Calculated properties

Co$_3$Ga$_3$Ge [R-3m], neutral gallium antisite on the cobalt site, 28-site supercell; PBEsol; density of states within about 0.4 eV of the Fermi energy 0.616 states/eV per atom; spin polarization near the Fermi level -4.40 %; total magnetization of the cell 2.02 Bohr magnetons; max. atomic spin moment m$_s$ 0.302 Bohr magnetons
MgCd$_2$HgSe$_4$ [Pmm2], neutral cadmium antisite on the mercury site, 32-site supercell; r2SCAN; calculated widest band gap in the vicinity of the Fermi level 1.063 eV; calculated occupied-unoccupied gap 1.063 eV
PdCo3SiGe3 [Cm], (010) surface, 7.1 Å film; r2SCAN; WF 4.8 eV
ScAlTiO$_5$ [Cmc2$_1$], fluorine incorporated on the oxygen sublattice (site 4 of 5), site fraction 1/30; DD-RSH-CAM (remark: doubtful); calculated widest band gap in the vicinity of the Fermi level 4.479 eV
Mo$_7$Ag [P4/mmm], neutral interstitial carbon atom, 32-site supercell; PBEsol; density of states within about 0.4 eV of the Fermi energy 0.785 states/eV per atom
K$_2$H$_2$Co$_3$V$_2$O$_{10}$ [C2/m], nitrogen incorporated on the oxygen sublattice (site 4 of 4), site fraction 1/20; PBEsol; lattice parameter a 14.94 Å; length of lattice vector b 5.795 Å; unit cell dimension c 5.151 Å; average distance from the dopant site to its nearest neighbor 1.752 Å; volumetric strain based on volume per atom -0.234 %
Ti6CuAlGa [P-6]; r2SCAN+SOC; formation energy from the elements -0.3 eV atom⁻¹
MgNiSi [P4/nmm], (100) surface, 5.8 Å film; r2SCAN; mean nearest-neighbour distance 2.387 Å; vertical distance between the film's topmost and bottommost nuclei 4.197 Å; smallest interatomic separation 2.217 Å
Y3RhNi [P21/m], (110) surface, 13.7 Å film; HSE06; density of states within about 0.2 eV of the Fermi energy 0.601 states/eV per atom
Ag$_2$AlGaTe$_4$ [I-4], germanium incorporated on the aluminum sublattice, site fraction 1/4; PBEsol; substitution energy 1.5 eV
Pt$_2$PdTe$_3$Se$_3$ [P31m]; r2SCAN; density of states within about 0.4 eV of the Fermi energy 0.316 states/eV per atom
Li$_2$BaAs$_2$ [I4/mmm], magnesium incorporated on the lithium sublattice, site fraction 1/18; LDA (remark: doubtful); total magnetization of the cell 0.011 Bohr magnetons; max. atomic spin moment m$_s$ 0.000 Bohr magnetons
γ-molybdenum monocarbide, gallium incorporated on the molybdenum sublattice, site fraction 1/18; PBEsol; density of states within about 0.4 eV of the Fermi energy 0.303 states/eV per atom
SrTaNO$_2$ [P4mm], neutral tantalum vacancy, 30-site supercell; EV93 (remark: doubtful: the moment doesn't fit the electron count, so bands are partly filled on this k-mesh); total magnetization of the cell 1.957 Bohr magnetons; max. atomic spin moment m$_s$ 1.624 Bohr magnetons
perovskite potassium vanadium trifluoride [Pm-3m], neutral fluorine vacancy, 40-site supercell; RS-DDH (remark: not the ground state); calculated widest band gap in the vicinity of the Fermi level 4.007 eV; calculated occupied-unoccupied gap 4.007 eV; total magnetization of the cell 25 Bohr magnetons; max. atomic spin moment m$_s$ 2.489 Bohr magnetons
Ba4As2ClI [P2/m]; r2SCAN; lattice parameter a 8.319 Å; length of lattice vector b 4.801 Å; unit cell dimension c 8.450 Å
CaC4O4 [I41/amd], (110) surface, 9.7 Å film; PBEsol; surface formation energy 0.4 J m⁻²
Y$_4$Ru$_6$SiGe$_9$ [P1], well-separated dopants; r2SCAN; calculated occupied-unoccupied gap 0.000 eV
Rh$_2$ZnIn$_2$ [P4/mbm], (1 0 0) slab, 6.5 Å thick layer; PBEsol; density of states within about 0.2 eV of the Fermi energy 0.794 states/eV per atom
IrPdNi4Ge4Si2 [I4mm]; HSE06; shear sound speed (polycrystalline) 2.168 km/s; Debye temperature (elastic) 304.5 K
ZrTi2Sn2Se10 [C2/m], sheet, 2 layers; HSE06+D3(BJ); CBM depth below vacuum 5.3 eV
nickel tungsten oxide [P2$_1$/c]; BEEF-vdW; max. atomic spin moment m$_s$ 1.536 Bohr magnetons [observed: NiWO4 (P2/c): ordered moment 2.25 μB (for Ni, by neutron diffraction, on a single crystal)]
MgHgTe2 [I-42d]; rVV10; calculated VBM–CBM gap 0.6 eV
V$_5$Ru$_6$Si [Cmmm], neutral vanadium vacancy (next to 8 Ru), 36-site supercell; optB86b-vdW; density of states within about 0.4 eV of the Fermi energy 0.988 states/eV per atom
ZrTi3Nb3 [P21/m], (001) surface, 14.6 Å film; HSE06; density of states within about 0.2 eV of the Fermi energy 0.935 states/eV per atom
SrLaIr$_2$Ga$_2$ [P-3m1], (11-20) slab, 8.6 Å thick layer; HSEsol (remark: doubtful: it includes the strain energy of another functional's geometry); surface formation energy 1.1 J m⁻²
ordered Hf$_{0.5}$Zr$_{0.5}$V$_2$ [F-43m], neutral zirconium vacancy, 24-site supercell; HSEsol; density of states within about 0.4 eV of the Fermi energy 0.993 states/eV per atom
Pd8GaTe2 [P-1], (010) surface, 12.0 Å film; r2SCAN; WF 4.6 eV
TiCo2Ni3Al4 [P4mm], Ge substituting for Al (site 3 of 4), 1 in 16; r2SCAN; substitution energy 1.1 eV
tetragonal scheelite bismuth vanadium tetraoxide, chromium incorporated on the vanadium sublattice, site fraction 1/4; PBEsol (remark: doubtful: the cell isn't fully relaxed); total magnetization of the cell 1 Bohr magnetons; max. atomic spin moment m$_s$ 0.720 Bohr magnetons
Mn$_2$Ge, slab cut parallel to the (10-10) plane, thickness ≈ 14 Å, Ti substituted for the outermost Mn; PBEsol; WF 3.9 eV
La$_4$N$_2$O$_3$ [C2/m], (0 1 0) slab, 7.3 Å thick layer; r2SCAN; surface formation energy 1.0 J m⁻²